With r²SCAN, we obtain for the (101̄0) surface of tin germanide SnGe (P6₃mc, hexagonal) (hydrogen-terminated film, 11.1 Å thick) an ionisation energy of 4.48 eV. Calculations on neutral Va_Si (site 2 of 3) in Ti₄Si₃Ge (P2/m, monoclinic) (supercell of 32 atoms) with GGA-PBEsol yield an average outward breathing displacement of the defect's nearest neighbours of -0.018 Å and a largest displacement of a host atom of 0.105 Å. Calculations on neutral Va_Hf in calcium hafnium arsenide CaHfAs₂ (R3̄m, rhombohedral) (-0.5% equibiaxial strain in (0001) ∥ cubic {111}, supercell size: 28 atoms, pure elemental reservoirs) with MACE-MPA-0 (machine-learned potential) yield a defect formation energy of 5.02 eV. Calculations on the (101) surface of Zr-Fe compound Zr₂Fe (I4/mcm, tetragonal) (6.3 Å thin film) with r²SCAN yield a surface energy of 1.94 J/m2. Calculations on TiSn₃S₄Te₂Se₂ (C2/m, monoclinic) with r²SCAN yield an average distance between Te and its 4 nearest neighbours of 3.047 Å and an average distance between Se and its 4 nearest neighbours of 2.885 Å. With GGA-PBE, we obtain for the (10-10) surface of wurtzite ZnSe (P63mc) (14.0 Å film) an electron affinity χ of 4.14 eV. When ZnSe (cubic, F-43m) is measured, the electron affinity is 4.09 eV. Calculations on the Fe-Pt-Ni compound Fe₂PtNi (Pmmm, orthorhombic) with PET-OMat-S (machine-learned potential) yield a Hill-averaged shear modulus GH of 84.34 GPa and an E_VRH of 218.4 GPa. Calculations on Bi_Ge in GeSiO₄ (C222₁, orthorhombic) (on 1 of 4 sublattice sites) with GGA-PBEsol yield a cell parameter a of 7.081 Å, a b-axis lattice constant of 7.248 Å, a c of 7.356 Å, a mean distance between the dopant and its 4 nearest neighbours of 2.106 Å and a relative change in mean atomic volume of 7.535 %. Calculations on the (001) surface of tin fluoride SnF₂ (P4₁2₁2, tetragonal) (10.6 Å thin film) with r²SCAN yield an electron affinity χ of 2.30 eV. Calculations on the (112̄0) surface of niobium chromium aluminum carbide NbCrAlC (P6̄m2, hexagonal) (7.4 Å thin film) with PET-OMat-S (machine-learned potential) yield a surface energy of 2.35 J/m2. With GGA-PBEsol, we obtain for neutral Va_C in Nb₂VCN₂ (I4/mmm, tetragonal) (30 atoms per supercell, pure elements as reference) a defect formation energy of 0.14 eV. Calculations on TiCl4 (P2/c) with PBE+D3(BJ) yield an average distance between Ti and its 6 nearest neighbours of 2.372 Å. With WC, we obtain for the ZnSiPAs(112̄0) surface (R3m, rhombohedral) (3.8 Å thin film) an ionisation energy of 5.62 eV. Calculations on the Zn₃S₂Se(112̄0) surface (P3m1, trigonal) (7.7 Å thin film) with PBE+D3(BJ) yield an electron affinity χ of 3.56 eV. Calculations on a 2D slab of Ge₂SSe (Pmc2₁, orthorhombic) (4-layer-thick film) with PBE+rVV10L (remark: doubtful) yield an ionisation energy of 4.43 eV. Experimentally, Ge2SSe (alloy, Pnma) has an ionisation energy of 5.6 eV (XPS). With GGA-PBE, we obtain for the ε-Fe(112̄0) surface (7.3 Å thin film) (remark: doubtful) a DOS within ~0.2 eV of EF of 2.175 states/eV per atom. Calculations on the Ag-Cu-Sn compound Ag₅CuSn₂ (Pm, monoclinic) (biaxially strained by +0.8% in the ordered crystal's own (001) plane) with optB86b-vdW yield a DOS within ~0.4 eV of EF of 0.268 states/eV per atom. With SCAN, we obtain for BaCaPb₂Ti₄O₁₂ (Amm2, orthorhombic) (remark: doubtful: it relaxed to a cell whose proportions differ from the given one's by over 8%) a computed band-gap energy of 2.57 eV. Calculations on the indium aluminum nitride InAlN₂ (I4̄2d, tetragonal) with PET-OMAD-S (machine-learned potential) yield an atomic volume of 12.7 Å^3/atom. Calculations on neutral Y_Al in cubic Laves phase YAl₂ (supercell of 24 atoms) with r²SCAN yield an average outward breathing displacement of the defect's nearest neighbours of 0.103 Å and a largest displacement of a host atom of 0.105 Å. Calculations on LaLuO₂Cl₂ (Imma, orthorhombic) with GGA-PBE (remark: doubtful: the cell and its end members may not have kept one structure) yield a ΔE_mix vs. P4/nmm LaOCl and P4/nmm LuOCl of 17.88 meV atom⁻¹. Calculations on the (010) surface of magnesium zinc telluride Mg₂Zn₃Te₅ (R3m, rhombohedral) (4.4 Å thin film) with GGA-PBEsol yield a surface energy of 0.27 J/m2. With GGA-PBEsol, we obtain for the magnesium cadmium oxide Mg₂CdO₃ (P2₁/m, monoclinic) an atomic volume of 10.6 Å^3/atom. Calculations on Re substituting for W (site 3 of 4) in W2S3Se (Pmm2) (1 in 8) with r2SCAN+D3(BJ) yield a cell parameter a of 3.208 Å, a b-axis lattice constant of 12.55 Å, a c of 5.552 Å, a mean distance between the dopant and its 6 nearest neighbours of 2.397 Å and a relative change in mean atomic volume of -0.004 %. Calculations on a neutral Au-on-Ag antisite (next to 8 Ag, 2 Au and 2 Sn) in AuAg9InSn (P4mm) (24-atom cell, from the pure elements) with AM05 (remark: doubtful: it includes the strain energy of another functional's geometry) yield a defect formation energy of -0.11 eV. With PET-OMAD-S (machine-learned potential), we obtain for the Ru(101̄0) surface (11.7 Å thin film) a surface energy of 3.19 J/m2. With PET-MAD-S 1.6 (machine-learned potential), we obtain for the Li-Zn compound LiZn₅ (P6̄2m, hexagonal) a B0 of 68 GPa. With GGA-PBE, we obtain for Al_Ge (next to 3 Ge and 1 Si) in SnGeSi (P3m1, trigonal) (on 1 of 12 sublattice sites) a computed HOMO-LUMO gap of 0.000 eV. With r²SCAN, we obtain for YInScAlN₄ (P2/m, monoclinic) a max. Γ phonon freq. (computed cell) of 641.3 cm-1. With GGA-PBE, we obtain for the PbFCl-type ZrOS(100) surface (5.4 Å thin film) an ionisation energy of 5.71 eV. With GFN1-xTB (tight binding), we obtain for the niobium tungsten sulfide NbW₂S₆ (Cm, monoclinic) an atomic volume of 16.5 Å^3/atom. Calculations on the barium chromium arsenide BaCr₂As₂ (I4/mmm, tetragonal) with r²SCAN (remark: not the ground state; doubtful: it includes the strain energy of another functional's geometry) yield a heat of formation of -0.61 eV atom⁻¹.